## cubic Co-Fe compound CoFe (space group Pm-3m, cubic), (110) surface, 6.0 Å slab
PBEsol results
magnetic moment: 2.22 μB per atom

## orthorhombic WSiC$_2$ (space group Pmn2$_1$, orthorhombic), (010) surface, 19.9 Å slab
PBEsol results
shortest interatomic distance d$_{min}$: 1.861 Å

## WCu (space group Cmme)
PBEsol results
density of states at the Fermi level: 0.528 states/eV per atom

## rhombohedral BiSbSeTe$_2$ (space group R3m, rhombohedral), sheet, 2 layers thick
PBE+D3(BJ) results
remark: doubtful
ionization energy: 4.64 eV

## tetragonal palladium cadmium selenide Pd$_5$CdSe (space group P4/mmm, tetragonal), Pd-site Pt (Pt$_{Pd}$) (11-fold site), 10% Pt substitution
BLYP results
mean density of states in a window of roughly ±0.4 eV centred on E$_F$: 0.364 states/eV per atom

## monoclinic copper indium tungsten oxide CuInW$_2$O$_8$ (space group C2/c, monoclinic)
PBEsol results
atomic volume: 11.5 Å^3/atom
measured: volume = 11.68 Å³/atom (diffraction)

## orthorhombic lead tin oxide PbSnO$_2$ (space group Pmm2, orthorhombic)
LDA results
remark: doubtful: it includes the strain energy of another functional's geometry
E$_{form}$: -1.40 eV per atom

## B2 TiRu (space group Pm-3m, cubic), (110) surface, 12.9 Å slab
r²SCAN+rVV10 results
workfunction: 4.62 eV

## tungsten, (001) film, approximately 14 Å thick, with Nb on the outermost W sites
LDA results
average nearest-neighbor distance: 2.704 Å
thickness t measured between outermost atomic centres: 12.43 Å
shortest interatomic distance between a substituted site and the remainder of the film: 2.697 Å

## orthorhombic Si$_4$C$_3$Ge (space group Pmm2, orthorhombic), neutral Ge vacancy (V$_{Ge}$), 32-atom host supercell, chemical potentials taken from the elemental phases
PBEsol results
formation energy: 0.38 eV

## rhombohedral lithium hafnium oxide Li$_8$HfO$_6$ (space group R-3, rhombohedral), O-site N (N$_{O}$), 16.7% N substitution
r²SCAN+rVV10 results
theoretical max. energy gap near E$_F$: 3.403 eV
theoretical ε(lowest unoccupied) − ε(highest occupied): 1.224 eV

## tin monoxide, Sn-site In (In$_{Sn}$) in a sheet, 25% In substitution
PBEsol results
remark: doubtful: the average over energy may be far from the value at the Fermi level itself, and can even change the other way
mean density of states in a window of roughly ±0.4 eV centred on E$_F$: 0.354 states/eV per atom